AM05 run on YTaO4 [P-4m2] finished: volume per atom = 11.3 A^3/atom [lab value: YTaO4 (P2/c): volume 12.25 Å³/atom (diffraction)]
Stillinger-Weber (force field) run on 2H-ZnS, uniaxial [112̄0] strain of +0.8% finished: volume per atom = 19.8 A^3/atom [lab value: unstrained ZnS (P63mc): volume 19.81 Å³/atom (diffraction)]
MACE-MPA-0 (machine-learned potential) run on rock-salt PbSe [Fm3̄m], initial space group R3m (remark: doubtful: it includes the strain energy of another functional's geometry) finished: relative total energy (Cmcm phase taken as zero) = -58.26 meV/atom
PET-MAD-S 1.6+D3(BJ) (machine-learned potential) run on Al₂O₃ [R3m], +2.4% strain along the [0001] axis, no transverse cell relaxation (remark: without LO-TO splitting) finished: highest optical phonon frequency at Γ = 877 cm-1 [lab value: unstrained Al2O3 (corundum, R-3c): highest zone-centre phonon 751 cm⁻¹ (ceramic, Raman backscattering)]
hybrid DFT (HSE06) run on cubic SrZrO₃ [Pm3̄m] finished: calculated E_gap = 4.91 eV
PET-MAD-S 1.6 (machine-learned potential) run on KTlI₂ [P3̄m1] finished: bulk elastic modulus = 13 GPa
DFT (r2SCAN) run on TiNiSi₂ [Pmn2₁] finished: volume per atom = 12.8 A^3/atom
DFT-PBEsol run on HfMoN2 [P-6m2], +1.5% biaxial strain in the (0001) plane finished: volume per atom = 10.8 A^3/atom
revPBE run on PtSi [Pm3̄m] (remark: doubtful: it includes the strain energy of another functional's geometry) finished: relative total energy (Pnma phase taken as zero) = 451.4 meV/atom
DFT-PBE run on HfSi₃O₈ [P2], +1.5% equibiaxial strain in (001), other strain components zero finished: average in-plane normal stress (+ tensile, − compressive) = 8.426 GPa
DFT-PBEsol run on Ge₃Si [Pmn2₁], uniaxial [001] strain of +0.75% finished: distance from Ge to its farthest first-shell neighbor = 2.470 Å
DFT (r2SCAN) run on Cu4Ag2GaSn [Amm2] finished: a-axis lattice constant = 4.284 Å, cell parameter along the b axis = 6.219 Å, lattice parameter c = 8.878 Å, calculated density = 9.245 g/cm3, mean distance to the closest neighbouring atom = 2.599 Å, minimum first-shell distance around Ag = 2.593 Å